According to HSE12s, Hf2CuSn (space group P4/mmm) has a density of states within about 0.2 eV of the Fermi level of 0.663 states/eV per atom, a mean Fermi velocity of 4.039 10⁵ m/s, a shear modulus (Hill average) of 47.88 GPa, a Young's modulus (Hill average) of 126.1 GPa, an elastic constant C11 of 159.4 GPa and an elastic constant C12 of 83.05 GPa.

According to HSE06, Ba2ZrSnO6 (space group Fm-3m) (remark: doubtful: it includes the strain energy of another functional's geometry) has a formation energy of -2.9 eV/atom.

At the HSE06 level, TaIrCo (space group P63/mmc) shows a lowest optical phonon at the zone centre (negative if imaginary) of 116.0 cm⁻¹.

According to WC, LiHfPtAl (space group F-43m) has a formation energy of -0.9 eV/atom.

At the HSE06 level, CsCl-type MnRh (+1.6% biaxial strain in the (110) plane) (remark: without LO-TO splitting) shows a highest zone-center phonon of 218 cm-1.

According to PBEsol, SrCaSn3O8 (space group Cm) has a volume of 14 Å³/atom.

At the PBEsol level, ZnMoO4 (space group P21/c) (-0.5% biaxial strain in the (001) plane) shows an energy relative to the unstrained cell of 0.060 meV/atom and a mean in-plane stress, positive in tension of -0.083 GPa.

At the PET-OMAD-S (machine-learned potential) level, Y2ScRh3 (space group P4/mmm) shows an elastic constant C44 of 42.11 GPa, a Poisson's ratio (Hill average) of 0.361, a longitudinal speed of sound in a polycrystal of 4.559 km/s, a transverse speed of sound in a polycrystal of 2.124 km/s and an elastic Debye temperature of 270.7 K.

At the HSE06 level, Ti3Cd (space group P63/mmc) shows a formation energy of 0.1 eV/atom.

At the HLE17 level, Al2NP (space group Pmc21) shows a hole mass (harmonic mean over directions) of 0.553 m_e.

At the MS-PBEl level, YCoAl2 (space group Cmcm) shows a volume of 18 Å³/atom.

At the HSE06 level, Cu2ZrP2 (space group P-3m1) shows a density of states within about 0.2 eV of the Fermi level of 0.093 states/eV per atom.

According to PBEsol, Ba2CN2Cl2 (space group C2/m) has an elastic Debye temperature of 211.2 K.

At the HSE06 level, ZrNb2C (space group Cmmm) shows a density of states within about 0.2 eV of the Fermi level of 0.393 states/eV per atom and a mean Fermi velocity of 4.436 10⁵ m/s.

According to B1WC, NaLuO2 (space group P63/mmc) (-2% uniaxial strain along [1-100]) has a calculated band gap of 5.1 eV.

At the LDA level, NaSnAs (space group P3m1) shows a volume of 26 Å³/atom.

At the HSE06 level, BaSrBi2O2S3 (space group Cm) shows a volume of 24 Å³/atom.

According to r²SCAN+rVV10, NbAl (space group Cm) has a density of states within about 0.2 eV of the Fermi level of 0.536 states/eV per atom.

In experiments on unstrained Ta2O5 (Pmmm), the volume is 12.73 Å³/atom (diffraction). According to r2SCAN, Ta2O5 (space group Pmmn) (-1.5% uniaxial strain along [010]) has a volume of 14 Å³/atom.

Experimentally, unstrained In2O3 (R-3c) has a volume of 12.61 Å³/atom (diffraction). At the PBEsol level, In2O3 (space group Pbcn) (-3% biaxial strain in the (010) plane) shows a volume of 12 Å³/atom.

At the PBEsol level, Pb5ZnS3Se3 (space group R3) shows a hole mass (harmonic mean over directions) of 0.367 m_e.

At the PET-OMat-S (machine-learned potential) level, WRu3N4 (space group P3m1) (remark: without LO-TO splitting) shows a highest zone-center phonon of 780 cm-1.

At the r2SCAN level, LiRu2B2 (space group P4/mbm) shows a density of states within about 0.2 eV of the Fermi level of 0.397 states/eV per atom.

At the r2SCAN level, TaCr2N (space group Cmmm) shows a lowest optical phonon at the zone centre (negative if imaginary) of 148.3 cm⁻¹.